* ScBi₂AlO₆ in R3, +3% (0001) biaxial strain: HSE06 computed minimum vertical band gap 4.328 eV
* cubic perovskite KNbO₃: GW (G₀W₀@PBE) computed minimum vertical band gap 3.088 eV
* ordered CuIn₀.₅Ga₀.₅O₂ in P3̄m1: PBE bulk modulus B_0 130 GPa
* Ta2MoHg in Fm-3m: PBEsol (remark: doubtful) D(E_F) 0.259 states/eV per atom, avg. Fermi velocity v_F 2.418 10⁵ m/s
* Mn2AlNbS6 in R3: PBEsol computed band gap E_g 0.0 eV
* ZrSiC₂ in P6₃mc: MACE-MPA-0 (machine-learned potential) mean atomic volume 13 Å3/atom
* alpha-CsSnBr₃: PBE computed minimum vertical band gap 0.657 eV
* HfMoN₂ in P3̄m1: PET-OMat-S (machine-learned potential) bulk modulus B_0 274 GPa
* α-BiF₃: HSE06@PBE computed minimum vertical band gap 6.049 eV
* SrSnS₃ in Pnma, uniaxial strain ε = +1.5% along [100]: PBE+D3(BJ) CBM effective mass 0.55 m_e
* rutile SnO₂, P = 8 GPa: rigid-ion Morse (force field) (remark: without LO-TO splitting) top zone-centre optical mode 904 cm-1 [measured: SnO2 (rutile, P42/mnm) at ambient pressure: highest zone-centre phonon 779.5 cm⁻¹ (powder, 80 K, Raman spectroscopy)]
* macedonite (PbTiO₃): HSE06 computed band gap E_g 2.9 eV
* MnFePtCo₅ in Pmmm: SevenNet-0 (machine-learned potential) formation energy from the elements 0.0 eV/atom
* FeCo₂Ni in P4mm: revPBE (remark: doubtful: it includes the strain energy of another functional's geometry) formation energy from the elements 0.0 eV/atom
* GeBi2Sb2Se7 in P-3m1: GLLB-SC CBM effective mass 0.15 m_e
* PtVSi in F4̄3m: PET-OMat-S (machine-learned potential) G_VRH 33.90 GPa, aggregate Young's modulus Y (VRH) 94.97 GPa, C11 234.1 GPa, C12 122.6 GPa, C44 24.00 GPa, ν (Hill average) 0.401
* Sb in Pm3̄m, P = 0.5 GPa: r2SCAN D(E) averaged from about 0.2 eV below to about 0.2 eV above E_F 0.453 states/eV per atom, avg. Fermi velocity v_F 16.65 10⁵ m/s
* LiAuTe in Fddd, uniaxial strain ε = +3% along [010]: PET-OMAD-S (machine-learned potential) mean atomic volume 26 Å3/atom
* PI3 in R-3, -1.5% uniaxial strain along [1-100]: rev-vdW-DF2 mean atomic volume 36 Å3/atom
* InMnO3 in P63/mmc, -2.4% biaxial strain in the (0001) plane, other dimensions held: HSE06 (remark: not the ground state) highest spin magnetic moment among all atomic sites 3.273 μ_B [measured: InMnO3 (P63cm): ordered moment 3.25 μB (for Mn, at 1.5 K, by neutron diffraction, on a powder)]
* ordered YIn₀.₅Ga₀.₅O₃ in P6̄m2, uniaxial strain ε = +1% along [112̄0]: PBEsol CBM effective mass 0.37 m_e
* AlB₂ in P6/mmm, -1.5% (0001) biaxial strain: PBE mean atomic volume 8 Å3/atom
* PtBi₄ in P4/nbm: WC (remark: doubtful) D(E_F) 0.463 states/eV per atom
* GeF2 in P42/mnm: LDA computed band gap E_g 2.8 eV
* Ru₃Ni in P6̄m2: WC computed band gap E_g 0.0 eV
* WTiAl₁₀ in P312, uniaxial strain ε = -1% along [0001]: PBE (remark: doubtful) D(E) averaged from about 0.4 eV below to about 0.4 eV above E_F 0.469 states/eV per atom
* BiMn₂AsO₆ in R3: PBE net magnetization 0.8 Bohr magnetons per atom
* Zr₂TiN₃ in P2₁/m, +1% (010) biaxial strain: PBEsol lattice parameter along the a axis 5.502 Å, lattice parameter b 3.130 Å, lattice parameter c 7.776 Å, crystal density 6.755 g/cc, nearest-neighbor distance averaged over all atoms 2.199 Å, minimum first-shell distance around Ti 2.152 Å
* antifluorite Na₂Se: PET-OMat-S (machine-learned potential) polycrystalline longitudinal sound velocity 4.027 km s⁻¹, polycrystalline transverse sound velocity 2.209 km s⁻¹, elastic-constant Debye temperature T_D 244.8 K
* TiVFe₂ in P4/mmm, uniaxial strain ε = +2.4% along [001]: MACE-MPA-0 (machine-learned potential) mean atomic volume 12 Å3/atom
* MoNiCuAl in Pmmm: PBEsol computed band gap E_g 0.0 eV
* As₂S₃, 2D sheet, uniaxially strained in-plane by +2%, normal to a shortest lattice vector, remaining dimensions unchanged: PBE+D4 computed band gap E_g 2.0 eV